{"compound": "layered perovskite distrontium titanate", "method": "G0W0 from r2SCAN, before the exciton", "one-shot GW bandgap before subtracting the exciton binding energy [eV]": 4.03}
{"compound": "MnFe14Ga", "space_group": "No. 65", "method": "r2SCAN+DMFT at 600 K with a fixed double counting", "DMFT-calculated visible light transmission (VLT) through a 10 nm metal layer [%]": 18, "calculated paramagnetic-state gap in the dynamical mean-field theory calculation of optical properties [eV]": 0.0, "optical spectral weight ratio SW_DMFT/SW_band (0.5 eV cutoff) [%]": 61, "α(5000 nm) from DMFT [per μm]": 33.6, "5000 nm optical reflectivity within DMFT [%]": 86, "flat-surface solar absorptivity calculated by DMFT [%]": 31.4}
{"compound": "Sc2Tc3Si4", "space_group": "No. 14", "method": "r2SCAN", "crystal density [g/cm3]": 6.14, "energy above the convex hull of competing phases [meV/atom]": -112, "cohesive energy [eV per atom]": 5.87, "DOS at the Fermi level [per eV per atom]": 0.50}
{"compound": "cubic perovskite RbPaO3 (100) surface", "method": "r2SCAN", "valence band maximum below the vacuum level [eV]": 4.27}
{"compound": "CeOBr2", "space_group": "No. 194", "method": "r2SCAN+rVV10", "lattice thermal conductivity along the a axis at 300 K from the Boltzmann transport equation with r2SCAN [W m-1 K-1]": 4.56, "lattice contribution to the thermal conductivity along b at 300 K (Boltzmann transport, r2SCAN meta-GGA) [W m-1 K-1]": 4.56, "lattice contribution to the c-axis thermal conductivity at 300 K from Boltzmann transport theory at the r2SCAN level [W m-1 K-1]": 1.15, "Λ at κ_cum/κ_L = 0.5 (r2SCAN phonon BTE, 300 K) [nm]": 21.5, "average lattice thermal conductivity κ_L at 300 K without isotope scattering (Boltzmann transport equation, r2SCAN) [W m-1 K-1]": 3.44, "r2SCAN BTE 4ph share of heat-carrying phonon scattering at T = 300 K [%]": 9.0}
{"compound": "Sc4BS3", "space_group": "No. 65", "method": "r2SCAN", "product λ⟨ω²⟩ of EPC constant and mean square phonon frequency in r2SCAN, with any SOC correction [meV²]": 278, "logarithmically averaged phonon energy ħω_log [meV]": 29.8}
{"compound": "chalcopyrite cadmium germanium diarsenide", "expt.": "bulk modulus 69.9 GPa (from the measured elastic constants of Hailing et al. 1982)", "method": "r2SCAN+rVV10", "bulk elastic modulus [GPa]": 64}
{"compound": "Cu2CdO4", "space_group": "I41/a", "method": "Boltzmann equation in r2SCAN+U", "coherence fraction κ_C/κ_L at 300 K (r2SCAN+U, BTE) [%]": 4.00, "ratio of κ_ph along the most conductive direction to that along the least conductive (300 K, Boltzmann equation, r²SCAN+U)": 1.26, "r2SCAN+U BTE phonon thermal conductivity κ_ph in the direction of poorest heat conduction at 300 K [W m-1 K-1]": 8.50, "average frequency-normalised phonon broadening at 300 K from r2SCAN+U Boltzmann transport calculations [%]": 1.50, "average lattice thermal conductivity at 300 K from the Boltzmann transport equation with r2SCAN+U [W m-1 K-1]": 9.24}
{"compound": "Tb2SnS5", "space_group": "No. 55", "method": "HSE06 with spin-orbit coupling where it matters, at 300 K", "remark": "without spin-orbit coupling", "HSE06 electron DOS mass [m0]": 0.27}
{"compound": "Y7Rh3", "space_group": "No. 186", "method": "r2SCAN", "largest atomic magnetic moment [Bohr magnetons]": 0.07, "magnetization [T]": 0.01, "modulus of the electron spin polarization P(E_F) [%]": 8}
{"compound": "Ti3O3N2", "space_group": "No. 63", "method": "r2SCAN+U", "crystal density [g/cm3]": 3.96, "energy above the convex hull of competing phases [meV/atom]": -5}
{"compound": "SrAu3Ga4", "space_group": "No. 123", "method": "r2SCAN", "average volume per atom [Å³/atom]": 20.6}